Ag2PbSe2 in P-3m1 by rev-vdW-DF2 -> magnetic moment per atom 0.00 μB per atom
Hg3Bi4Sb2 in P-1 by r2SCAN+rVV10 -> magnetic moment per atom 0.00 μB per atom
CeAl2Ge2 in P-3m1 by r2SCAN+rVV10 -> calculated energy band gap 0.00 eV
Ni2Mn3O8(110) surface in C2/m by r2SCAN+U+rVV10 -> depth of the valence band maximum below the vacuum level in semilocal DFT 6.84 eV, χ (semilocal DFT) 5.00 eV
Tl5Cu14Se10 in C2/m by r2SCAN+rVV10 -> cell volume per atom 19.5 Å3/atom [measured: volume 20.10 Å³/atom (293 K, diffraction)]
YCu5Al7 in Imm2 by DFT-r2SCAN -> E_f -0.38 eV/atom
SrPdGa3(101) surface in Cmcm by DFT-PBEsol -> WF 3.82 eV
MgZnTeSe in R3m, (11-20) surface by r2SCAN+rVV10 -> ionization potential (IP) 5.73 eV
TaON in I41md by DFT-r2SCAN -> bulk modulus K 221 GPa
BiSnO2Br in I4mm by r2SCAN+rVV10 -> density ρ 7.36 g cm⁻³, energy relative to competing phases 49 meV per atom, cohesion energy 3.98 eV/atom
HgXe7I8F56(130) surface in C2/m by r2SCAN+rVV10 -> surface energy per unit area 0.17 J/m2
LuNiP in P63/mmc by DFT-r2SCAN -> E_f -1.29 eV/atom
PbIn8Ga16Al6SiO48 in C2, non-spin-polarized by r2SCANh -> calculated energy band gap 2.04 eV
SnNbO4 in Cm by DFT-HSE06 -> calculated minimum vertical gap between the valence and conduction bands 2.32 eV
KSnAs(11-20) surface in P63mc by DFT-r2SCAN -> surface energy per unit area 0.52 J/m2
Ca3PbS4 in Pmmm by optB86b-vdW -> density ρ 3.99 g cm⁻³, energy relative to competing phases 19 meV per atom
ditantalum nitride (Ta2N) in P-31m by DFT-PBEsol -> cell volume per atom 13.1 Å3/atom
Sr2GaSbO6(11-1) surface in C2/m by r2SCAN+rVV10 (remark: from the mean of two faces 2.1 eV apart; about 2.1 eV more on a face of like energy) -> χ (semilocal DFT) 3.00 eV, depth of the valence band maximum below the vacuum level in semilocal DFT 5.32 eV
Mn2Pd4InSb in R-3m, (01-15) surface by DFT-r2SCAN -> surface energy per unit area 1.15 J/m2
Ca2SnN2 in P42/mbc by DFT-r2SCAN -> density ρ 4.41 g cm⁻³, energy relative to competing phases -20 meV per atom, cohesion energy 4.22 eV/atom, density of states at the Fermi level 0.05 per eV per atom
NaCa8Mn15Sb16 in Cm by r2SCAN+rVV10 -> magnetic moment per atom 0.12 μB per atom
NaNbS6 in Cc, neutral vacancy on the S sublattice, S-rich conditions by DFT-r2SCAN -> defect formation energy 0.47 eV
Hf2Ge in I4/mcm by DFT-PBEsol -> shear modulus G 99 GPa, Young's modulus 241 GPa
Mg8Ir7VF48 in R-3 by DFT-r2SCAN -> calculated energy band gap 0.46 eV
Zr5Ga3C(11-22) surface in P63/mcm by DFT-r2SCAN -> surface energy per unit area 1.85 J/m2
Sc2MgN in R-3m, non-spin-polarized by DFT-r2SCAN -> density ρ 3.01 g cm⁻³, cohesion energy 4.72 eV/atom, density of states at the Fermi level 0.647 per eV per atom
TaV2C in Cmcm, compare: mixture by DFT-PBEsol -> E_g (PBEsol) 0.00 eV
Ba3MoO6 in P21/c, non-spin-polarized by DFT-r2SCAN -> calculated energy band gap 2.60 eV
La3IrCu5 in P-6m2, neutral vacancy on the La sublattice by DFT-r2SCAN -> total magnetic moment difference (cell with one vacancy minus perfect cell) 0.00 μB
Nd2Zn15Ge2 in R-3m by DFT-r2SCAN -> E_f -0.23 eV/atom
SrCu2Al3 in P6/mmm, (0001) surface by DFT-r2SCAN (remark: on the SrCu2 side of (0001), with the saddle 0.18 eV below the gas) -> r2SCAN H2O(g) dissociative chemisorption barrier 0.00 eV
BiAuCl6 in P-1 by r2SCAN+rVV10 -> density ρ 4.86 g cm⁻³, energy relative to competing phases -36 meV per atom, cohesion energy 2.66 eV/atom